Computed values

Crystal  Space group  System  experiment  Theory  Remark  Result
Al₂Si  P4/nmm  -  -  DFT (r2SCAN)  -  volume 16.1 Å³ per atom
Mo₂NbSe₂Te₄  P3m1  under 1.5 GPa pressure  -  r2SCAN+SOC  -  density of states within about 0.2 eV of the Fermi level 0.459 states/eV per atom
Zr₂HfSiC₄  P3m1  -  -  DFT (PBEsol)  -  theoretical smallest direct gap 0.881 eV
Mo₃NbTa  R3m  -  -  DFT (PBEsol)  -  lowest optical phonon at the zone centre (negative if imaginary) 171.4 cm⁻¹; resistivity from phonons at 300 K (in the basal plane) 5.484 μΩ cm; resistivity from phonons at 300 K (along c) 6.662 μΩ cm; electron-phonon coupling constant λ 0.253; electrons' mean free path at 300 K 15.93 nm
ThNa₂As₂  P3̄m1  -  -  DFT (r2SCAN)  -  energy of formation -1.06 eV per atom
WSnCu₆Se₇S  R3m  -  -  hybrid DFT (HSE06)  -  volume 22.5 Å³ per atom
Zn₂RuLa₃  P4/mmm  -2.4% biaxial strain parallel to (001), zero out-of-plane strain  -  AM05  -  density of states within about 0.2 eV of the Fermi level 1.047 states/eV per atom
Sn₂NaAgF₆  R3  -  -  SCAN+rVV10  doubtful: it includes the strain energy of another functional's geometry  energy of formation -2.28 eV per atom
Sn₄PtIr  P4/mmm  under biaxial strain of +0.8% in the (001) plane  -  r2SCAN+SOC  -  volume 22.1 Å³ per atom
CaSbN  P2₁/m  -  -  hybrid DFT (HSE06)  -  bulk modulus 58 GPa
La3Y3Bi3Te2Se  Cm  at 4 GPa  -  DFT (r2SCAN)  -  volume 30.1 Å³ per atom
LaNiAl  P4/nmm  -  -  DFT (PBEsol)  -  energy of formation -0.46 eV per atom
CaLa₂CSn  P4/mmm  -  -  hybrid DFT (HSE06)  -  theoretical band gap 0.00 eV
InNiBa  P6̄m2  -  -  DFT (PBEsol)  -  density of states within about 0.2 eV of the Fermi level 0.861 states/eV per atom; mean Fermi velocity 3.906 10⁵ m/s; elastic constant C11 62.92 GPa; elastic constant C12 66.00 GPa; elastic constant C13 28.94 GPa; elastic constant C33 51.31 GPa
Ti5ZnAl4  P4/mmm  -  -  vdW-DF3-opt2  -  energy of formation -0.38 eV per atom
MoAs₂ (molybdenum diarsenide)  P6̄m2  -  MoAs2 (C2): volume = 16.77 Å³/atom (diffraction)  SCAN  -  volume 18.8 Å³ per atom
InGaAl2P4  P-42m  +1.6% uniaxial strain along [001]  -  DFT (r2SCAN)  -  lattice constant a 5.551 Å; lattice constant c 5.643 Å; density 3.460 g/cm³; mean distance to the nearest neighbour 2.401 Å; shortest distance from In to its first shell of neighbours 2.520 Å; longest distance from In to its first shell of neighbours 2.520 Å
TlRh₂CaSi  I4mm  under 5 GPa pressure  -  SevenNet-0 (machine-learned potential)  without LO-TO splitting  top optical phonon 366 cm⁻¹
ordered Cd₀.₅Mg₀.₅S  Pmn2₁  +2.4% strain along the [001] axis, no transverse cell relaxation  -  DFT (PBEsol)  without LO-TO splitting  top optical phonon 335 cm⁻¹
AgHg2BS4  Pmn21  -  -  DFT (PBEsol)  doubtful  mean electronic relative permittivity 9.523; long-wavelength refractive index (mean over directions) 3.086
HfLaMg₆  P4/mmm  -  -  PET-OMat-S (machine-learned potential)  -  lowest optical phonon at the zone centre (negative if imaginary) 33.91 cm⁻¹
Nb₃N  P6̄m2  -  -  DFT (r2SCAN)  -  density 8.136 g/cm³; mean distance to the nearest neighbour 2.395 Å; lattice constant a 2.926 Å; lattice constant c 8.055 Å; mean distance from the Nb site to its first shell of neighbours 2.746 Å
Sn2TeSe4S2  C2  -  -  DFT (LDA)  -  highest zone-centre vibration of the computed cell 285.1 cm⁻¹
Zn₃VNb₂Ti₆  Cmmm  under biaxial strain of +1.2% in the (001) plane  -  HISS  -  theoretical band gap 0.00 eV